Hf4GaGe [#127], superlattice, 2/2 stacking by DFT (PBEsol) → ΔH_f -0.58 eV atom⁻¹
Mg2Ag2AsP [#129], superlattice, 4/4 stacking by r2SCAN+D3(BJ) → ΔH_f -0.35 eV atom⁻¹
Ni2PdPtSi2 [#99], superlattice, 1/1 stacking by DFT-LDA → ΔH_f -0.72 eV atom⁻¹
CoPdPt6Ge4 [#6] by DFT (r2SCAN) (remark: doubtful: it includes the strain energy of another functional's geometry) → ΔH_f -0.29 eV atom⁻¹
Fe2SiSe [#63] by DFT (r2SCAN) → ΔH_f 0.00 eV atom⁻¹
Ti2CrCo [#123] by WC (remark: doubtful: it includes the strain energy of another functional's geometry) → ΔH_f -0.23 eV atom⁻¹
Zr4TeSSe6 [#6] by r2SCAN+D3(BJ) → ΔH_f -1.54 eV atom⁻¹
NbSeSH [R3m], 1 + 1 superlattice by SevenNet-0+D3(BJ) (machine-learned potential) → ΔH_f -0.81 eV atom⁻¹
CdZr3 [#139] by DFT (r2SCAN) → ΔH_f -0.08 eV atom⁻¹
La2TeSO2 [#39], superlattice, 2/2 stacking by SevenNet-l3i5 (machine-learned potential) → ΔH_f -2.55 eV atom⁻¹
Au2NiGa [#139] by hybrid DFT (HSE06) (remark: doubtful: it includes the strain energy of another functional's geometry) → ΔH_f -0.07 eV atom⁻¹
AgCuAuInBi2 [#25], superlattice, 1/1 stacking by PET-OMat-S (machine-learned potential) → ΔH_f 0.04 eV atom⁻¹
Pt4NiCu3 [#123] by DFT (PBEsol) → ΔH_f -0.11 eV atom⁻¹
Ba2MoWO8 [#13], superlattice, 2/2 stacking by rSCAN (remark: doubtful: it includes the strain energy of another functional's geometry) → ΔH_f -2.84 eV atom⁻¹
Mo4Ir2PtAg [Pmm2] by DFT (PBEsol) → ΔH_f -0.14 eV atom⁻¹
TiCo2P2 [#164] by RPA@r2SCAN → ΔH_f -0.71 eV atom⁻¹
YSiGe [P6/mmm], 1 + 1 superlattice by DFT (PBEsol) → ΔH_f -0.58 eV atom⁻¹
TiW [#221] by hybrid DFT (HSE06) (remark: doubtful: it includes the strain energy of another functional's geometry) → ΔH_f 0.20 eV atom⁻¹
CaRu2SiGe [I4mm] by hybrid DFT (HSE06) (remark: doubtful: it includes the strain energy of another functional's geometry) → ΔH_f -0.73 eV atom⁻¹
L12 Pt3Sn by hybrid DFT (HSE06) (remark: doubtful: it includes the strain energy of another functional's geometry) → ΔH_f -0.55 eV atom⁻¹ [experiment: formation enthalpy -200.8 kJ/mol, or -0.5204 eV/atom (298 K, direct calorimetry)]
rock-salt InSe [Fm-3m] by MS-B86bl → ΔH_f -0.35 eV atom⁻¹ [experiment: InSe (rhombohedral, R3m): formation enthalpy -118 kJ/mol (298 K)]
ZrMnCoSn [F-43m] by DFT (r2SCAN) (remark: doubtful: the cells may be in different spin or electronic states, so their differences needn't come from the stated change) → ΔH_f -0.09 eV atom⁻¹
Hf2TaNbCr8 [#115], superlattice, 2/2 stacking by MACE-MPA-0 (machine-learned potential) → ΔH_f -0.11 eV atom⁻¹
Fe2InS2 [#139] by hybrid DFT (HSE06) (remark: doubtful: it includes the strain energy of another functional's geometry) → ΔH_f 0.24 eV atom⁻¹
Hf2Zr4Pt3Rh3 [#47], superlattice, 1/1 stacking by DFT (r2SCAN) → ΔH_f -1.08 eV atom⁻¹
Zr4Co3Ga [#123] by MACE-MPA-0 (machine-learned potential) → ΔH_f -0.33 eV atom⁻¹
Sc3PS2 [#71] by BEEF-vdW (remark: doubtful: it includes the strain energy of another functional's geometry) → ΔH_f -1.82 eV atom⁻¹
GdLuCu2Si2 [#164], superlattice, 1/1 stacking by MACE-MPA-0 (machine-learned potential) → ΔH_f -0.66 eV atom⁻¹
Au2In3 [#164] by DFT (r2SCAN) → ΔH_f -0.23 eV atom⁻¹
NbAs [#109] by RPA@r2SCAN → ΔH_f -0.78 eV atom⁻¹
Y2BiO2 [#139] by MACE-MPA-0 (machine-learned potential) → ΔH_f -2.77 eV atom⁻¹
Ba2AlGaSn2H2 [P3m1], 1 + 1 superlattice by r2SCAN+D3(BJ) (remark: doubtful: it includes the strain energy of another functional's geometry) → ΔH_f -0.62 eV atom⁻¹